When CoAg2Cu (P2/m) (+0.8% biaxial strain in the (010) plane) is calculated with optB88-vdW, the total magnetic moment per atom is 0.35 μB per atom.
When ordered PbSe<sub>0.25</sub>S<sub>0.25</sub>Te<sub>0.5</sub> (P4/mmm, #123) is calculated with WC (remark: doubtful: the gap is so narrow that the bands may be crossed or inverted), the calculated lowest direct band-gap energy E<sub>dir</sub> is 0.023 eV.
When InB<sub>2</sub>N<sub>2</sub>As (Cm, #8) (on the lattice of InB2N2P) is calculated with DFT (PBEsol), the calculated bandgap energy is 0.28 eV.
We ran DFT (PBEsol) on ordered Ge<sub>0.75</sub>Si<sub>0.25</sub>O<sub>2</sub> (P2, #3) (-1.5% biaxial strain in the (100) plane) and found that its maximum first-shell bond length around silicon is 1.837 Å and its out-of-plane strain ε<sub>⊥</sub> for the (100) orientation is 1.257 %.
We ran LAK on Sr2Hg4TlIn (R-3m) (remark: doubtful: it includes the strain energy of another functional's geometry) and found that its ΔH<sub>f</sub> is -0.16 eV atom⁻¹.
We ran PET-OMat-S (machine-learned potential) on ordered Si<sub>0.5</sub>Ge<sub>0.5</sub> (Cm, #8) (+3% uniaxial strain along [100]) and found that its strain energy is 7.744 meV per atom and its stress along the uniaxial loading direction (positive for tension) is 3.722 GPa.
When rutile HfO2 (P42/mnm) (+3.6% uniaxial strain along [100], other dimensions held) is calculated with DFT (PBEsol) (remark: without LO-TO splitting), the ω<sub>max</sub>(Γ) is 753 1/cm. Experimentally, unstrained HfO2 (P21/c) has a highest zone-centre phonon of 773 cm⁻¹ (Raman scattering).
We ran r2SCAN meta-GGA on manganese phosphorus trisulfide (C2/m, #12) (+1.5% uniaxial strain along [010]) (remark: doubtful) and found that its hole effective mass m<sub>h</sub>* harmonically averaged over directions is 1.058 m_e.